We ran PBE on BaP2N4 in P6322 and found that its net spin moment is 0.00 μ_B/atom.
We ran r²SCAN+U on La₂FeO₅ in P2₁/m (remark: the magnetic order is undecided) and found that its net spin moment is 0.50 μ_B/atom.
We ran r²SCAN on Te₃O₈ in C2 and found that its density ρ is 5.80 g/cc, its energy relative to the most stable decomposition products is 16 meV per atom and its atomization energy per atom is 3.65 eV atom⁻¹.
When CaCu5-type ThCo₅ is calculated with PBE, the formation energy is -0.14 eV atom⁻¹. Measurements on it find a formation enthalpy of -102 kJ/mol (high-temperature direct synthesis calorimetry).